First-principles data

When perovskite calcium metaplumbate is calculated with r²SCAN, the volume is 14 Å³/atom. When CaCoSi2O6 (C2/c) is calculated with r2SCAN+U, the volume is 11 Å³/atom. Experimentally, it has a volume of 11.09 Å³/atom (diffraction). We ran r²SCAN on Pr2O2Se (P-3m1) and found that its volume is 20 Å³/atom. Measurements on it find a volume of 19.66 Å³/atom (diffraction). We ran r²SCAN on SrIrPb3 (Pm-3m) and found that its volume is 31 Å³/atom. When ThZrPt (F$\bar{4}$3m) is calculated with r²SCAN, the volume is 27 Å³/atom. When HoAgSiO$_4$ (Pnma) is calculated with r²SCAN, the volume is 13 Å³/atom. We ran r²SCAN on perovskite potassium magnesium fluoride (Pm$\bar{3}$m) and found that its volume is 13 Å³/atom. When it is measured, the volume is 12.67 Å³/atom (diffraction). When NaNO2 (Imm2) is calculated with r²SCAN, the volume is 13 Å³/atom. Experiment gives NaNO2 (Imm2) a volume of 13.92 Å³/atom (diffraction).